DFT results

WC gives rhombohedral InAlN2 in R-3m, #166 ((0001) in-plane biaxial strain of -0.5%) a calculated E_gap of 1.9 eV. As measured, Al0.5In0.5N (alloy, wurtzite, P63mc) has an optical gap of 2.56 eV (film, sputtered on sapphire, degenerate n-type 10^20-10^21 cm-3, Burstein-Moss shifted).
GLLB-SC predicts that hexagonal boron nitride has a calculated E_gap of 6.3 eV. In the lab, it shows a band gap of 6.0 eV (hexagonal (α-BN), approximate).
AM05 predicts that monoclinic GaAl6PAs6 in Cm, #8 has a calculated E_gap of 1.5 eV.
HSEsol gives a sheet of SnGeSe2 a calculated E_gap of 1.5 eV.
PBEsol predicts that rhombohedral Ba3IrMn2O9 in R3m, #160 ((0001) in-plane biaxial strain of -1.5%) has a calculated E_gap of 0.0 eV.
optB88-vdW gives rhombohedral NbMoS4 in R3m, #160 a calculated E_gap of 0.0 eV.
r2SCAN predicts that high tridymite (silicon dioxide) (+1.6% equibiaxial strain in (10-10), other strain components zero) has a calculated E_gap of 5.9 eV. In experiments on unstrained SiO2 (phase not stated), the band gap is 9.0 eV (300 K).
PBE predicts that orthorhombic MoVP2 in Imm2, #44 (using the NbVP2 cell parameters) has a calculated E_gap of 0.0 eV.
GW (G0W0 from PBE) predicts that In3GaSe3S in P3m1 has a calculated E_gap of 1.1 eV.
HSE06@PBE gives tetragonal Cs2Sn2Cl3Br3 in P-4m2, #115 (+1.2% [100] uniaxial strain) a calculated E_gap of 1.4 eV. Measurements on unstrained CsSnCl1.5Br1.5 (alloy, Pm-3m) find a band gap of 2.26 eV (diffuse reflectance).
LDA gives orthorhombic Sc3InN4 in Pmmm, #47 a calculated E_gap of 0.6 eV.
LDA gives tetragonal TiZrO4 in P-4m2, #115 (at p = 4 GPa) a calculated E_gap of 2.4 eV. Experiment gives TiZrO4 (alloy, Pbcn) at ambient pressure a band gap of 3.65 eV (diffuse reflectance at room temperature).
PBE gives tetragonal Cd2SeS in P-4m2, #115 a calculated E_gap of 0.7 eV.
PBE gives purple plague (AuAl2) in Fm-3m, #225 (at p = 3 GPa) a calculated E_gap of 0.0 eV. As measured, AuAl2 (Fm-3m) at ambient pressure has a band gap of 0 eV (a metal, no gap).
SCAN gives rhombohedral InGaAl2O6 in R3, #146 (-3.6% equibiaxial strain in (0001), other strain components zero) a calculated E_gap of 4.2 eV.
rev-vdW-DF2 gives orthorhombic Ge2SSe in Pmc21, #26 ((001) in-plane biaxial strain of -1.5%) a calculated E_gap of 0.6 eV. As measured, unstrained Ge2SSe (alloy, Pnma) has a band gap of 1.38 eV (polarised absorption and photoreflectance).
LDA predicts that CrBr3 in R-3 (-1.5% biaxial strain in the (0001) plane) has a calculated E_gap of 1.1 eV. As measured, unstrained CrBr3 (R-3) has an optical gap of 1.48 eV (1.6 K, photoluminescence).
B3LYP predicts that monoclinic GeSiN2O in Cc, #9 has a calculated E_gap of 5.8 eV.
r²SCAN+rVV10 predicts that trigonal In3GaTe2Se2 in P3m1, #156 (-3.6% equibiaxial strain in (0001), other strain components zero) has a calculated E_gap of 0.6 eV.
PBEsol predicts that rhombohedral Ga2Al2AsSb3 in R3m, #160 (-2.25% strain along [0001], no Poisson relaxation) has a calculated E_gap of 0.3 eV.
PBE predicts that orthorhombic KLaTi2O6 in Amm2, #38 (-1% [001] uniaxial strain) has a calculated E_gap of 2.0 eV.
PBEsol gives orthorhombic Ti4AgCu3 in Amm2, #38 ((001) in-plane biaxial strain of +2%) a calculated E_gap of 0.0 eV.
PBEsol gives cubic LiLu2Pt in Fm-3m, #225 a calculated E_gap of 0.0 eV.
LDA gives rhombohedral PbCdTe2 in R3m, #160 a calculated E_gap of 0.5 eV.
r2SCAN gives Cr3Si-type trimolybdenum silicide a calculated E_gap of 0.0 eV. When Mo3Si (Pm-3n) is measured, the band gap is 0 eV (a metal, no gap).
r²SCAN+D3(BJ) predicts that orthorhombic GaAl4As5 in Imm2, #44 (+1% [001] uniaxial strain) has a calculated E_gap of 1.7 eV.
r²SCAN+rVV10 predicts that 2H-molybdenum ditelluride has a calculated E_gap of 0.8 eV. In experiments on it, the band gap is 1.0 eV (2H, indirect, bulk).
PBEsol gives rhombohedral MgGeTi2O6 in R3, #146 ((11-20) in-plane biaxial strain of -1.5%) a calculated E_gap of 1.5 eV.
PBEsol gives Hg5Se4Te in I-4m2 (+1% uniaxial strain along [001]) a calculated E_gap of 0.0 eV.
PBE0@PBE predicts that rhombohedral PbBi2SnO6 in R32, #155 has a calculated E_gap of 2.4 eV.
HSE06@PBE predicts that Sr2GaTaO6 in I4/m (-3% uniaxial strain along [001], other dimensions held) has a calculated E_gap of 6.1 eV.
TPSS gives trigonal FeCo4Ni3 in P3m1, #156 (+5.4% shear deformation between [11-20] and [1-100]) a calculated E_gap of 0.0 eV.